{"formula": "orthorhombic ZrO2", "sg": "Pca21", "case": "antimony-for-zirconium substitution", "xc": "r²SCAN, against HSE06's band edges", "acceptor level above the VBM [eV]": 3.20, "depth of the defect's deepest level from the nearer band edge [eV]": 2.29, "defect emission peak energy [eV]": 1.97, "classical energy barrier to non-radiative capture at the defect [eV]": 1.01}
{"formula": "tetragonal SnCdLi2Se4", "sg": "I-42m", "xc": "r²SCAN+rVV10", "theoretical E_g (direct) [eV]": 1.68, "theoretical band-gap energy (incl. SOC) [eV]": 1.56, "measured": "SnCdLi2Se4 (Pna21): band gap 2.2 eV (powder, diffuse reflectance)"}
{"formula": "V5Si4", "sg": "Pnma", "case": "(100) surface", "xc": "r²SCAN", "electron work function [eV]": 4.22}
{"formula": "monoclinic SnNa2Se3", "sg": "P21/c", "case": "neutral selenium vacancy", "xc": "r²SCAN", "vacancy-induced change in total magnetic moment [Bohr magnetons]": 0.00}
{"formula": "HgZn3S4", "sg": "P-43m", "xc": "HSE", "theoretical energy gap [eV]": 2.44}
{"formula": "Ra2Ac2O5", "sg": "Cmce", "xc": "HSE", "V/N [Å^3/atom]": 19.2}
{"formula": "hexagonal AlPdLu", "sg": "P-62m", "xc": "r²SCAN", "theoretical energy gap [eV]": 0.00}
{"formula": "cubic PtPdNb6", "sg": "Pm-3", "case": "(210) face", "xc": "r²SCAN", "specific surface energy [J/m²]": 2.55}
{"formula": "monoclinic Zn2K4Cs2O5", "sg": "C2/m", "xc": "HSE", "theoretical E_g (direct) [eV]": 3.17, "theoretical band-gap energy (incl. SOC) [eV]": 3.14}
{"formula": "orthorhombic Bi3Pb5", "sg": "Amm2", "case": "(104) face", "xc": "r²SCAN+rVV10", "remark": "perhaps lowered by a distortion", "specific surface energy [J/m²]": 0.46}
{"formula": "tetragonal Rh2NdSi2", "sg": "I4/mmm", "xc": "r²SCAN", "formation energy [eV per atom]": -1.16}
{"formula": "monoclinic Zr2Hf3N4", "sg": "C2/m", "case": "dilute-limit Ta incorporation", "xc": "r²SCAN", "tantalum heat of solution [eV]": 0.97, "heat of solution of tantalum at its solubility limit [eV]": 0.97, "volume change per Ta solute atom [Å³]": -3.5}
{"formula": "ScAlN2", "sg": "Pna21", "xc": "r²SCAN", "flatness of the crystal's equilibrium form": 1.03, "average surface energy of the equilibrium crystal shape [J/m²]": 2.001, "energy of formation of a 5 nm nanocrystal [eV per atom]": -1.528}
{"formula": "hexagonal InPdLu", "sg": "P-62m", "xc": "r²SCAN", "K_0 [GPa]": 102}
{"formula": "Heusler FeRu2Si", "case": "neutral ruthenium vacancy", "xc": "r²SCAN+rVV10", "vacancy-induced change in total magnetic moment [Bohr magnetons]": -1.91}
{"formula": "spinel Ga2CdO4", "sg": "Fd-3m", "xc": "G0W0 with spin-orbit coupling", "theoretical energy gap [eV]": 3.81, "measured": "band gap 3.5 eV (powder, diffuse reflectance)"}
{"formula": "monoclinic Ca2Ge3O8", "sg": "C2/m", "xc": "r²SCAN (on a learned potential's structures, which DFT didn't relax again where its forces were small, with any size correction from that potential's own relaxations)", "migration energy for vacancy-mediated O diffusion along the most favorable pathway [eV]": 0.49}
{"formula": "tetragonal VTiLi2O5", "sg": "P4/nmm", "xc": "r²SCAN+U", "remark": "the magnetic order is undecided", "net spin moment [μB/atom]": 0.00}
{"formula": "D022-TiGa3", "sg": "I4/mmm", "case": "(112) surface", "xc": "RPBE", "remark": "on (112), C next to Ga, O to Ti", "E_a(CO2(g) dissociative adsorption, RPBE) [eV]": 0.426, "dissociative chemisorption energy of CO2 with fragments on neighbouring sites at the RPBE level [eV]": 0.21, "RPBE energy of the CO2 dissociation transition state relative to the gas-phase molecule and clean surface [eV]": 0.43}
{"formula": "hexagonal TaScN2", "sg": "P63/mmc", "xc": "r²SCAN", "V/N [Å^3/atom]": 10.7}
{"formula": "hexagonal Ti3Se4", "sg": "P63/m", "case": "(11-20) face", "xc": "r²SCAN", "specific surface energy [J/m²]": 0.55}
{"formula": "orthorhombic SrS3", "sg": "Aea2", "xc": "HSEsol", "theoretical energy gap [eV]": 1.96}
{"formula": "triclinic ZnSb4N6H18S7", "sg": "P-1", "xc": "DD-RSH-CAM with spin-orbit coupling", "theoretical DD-RSH-CAM minimum direct gap minus fundamental gap [eV]": 0.11}
{"formula": "tetragonal AgYTe2", "sg": "P-421m", "xc": "r²SCAN", "r2SCAN electronic dielectric constant": 9.74}
{"formula": "tetragonal Os2ThGe2", "sg": "I4/mmm", "xc": "GGA-PBEsol", "V/N [Å^3/atom]": 18.0}
{"formula": "Ga2SeS2", "sg": "I41md", "xc": "r²SCAN+rVV10", "elastic shear modulus [GPa]": 23, "Young's modulus E [GPa]": 56}
{"formula": "L12 Al3Sc", "case": "no spin", "xc": "r²SCAN", "formation energy [eV per atom]": -0.48, "measured": "Al3Sc (L12 ordered cubic, Pm-3m): formation enthalpy -174 kJ/mol, or -0.451 eV/atom (300 K)"}
{"formula": "orthorhombic Ta3HfSi2", "sg": "Fmm2", "case": "compare: mixture", "xc": "LDA", "LDA equilibrium volume [Å^3/atom]": 15.95, "E_f (LDA) [eV per atom]": -0.633}
{"formula": "BaAl2Ge2", "sg": "Pnma", "xc": "r²SCAN+rVV10", "K_0 [GPa]": 60}
{"formula": "elpasolite LaNaCs2Br6", "sg": "Fm-3m", "xc": "G0W0 with spin-orbit coupling", "theoretical energy gap [eV]": 6.97}
{"formula": "monoclinic Lu3GdS6", "sg": "P21/m", "xc": "r²SCAN", "remark": "the magnetic order is undecided", "net spin moment [μB/atom]": 0.70}
{"formula": "tetragonal Zn2GeS4", "sg": "I-4", "xc": "HSE", "theoretical E_g (direct) [eV]": 3.11, "D_calc [g/cc]": 3.75, "formation energy with respect to competing phases [meV atom⁻¹]": 32}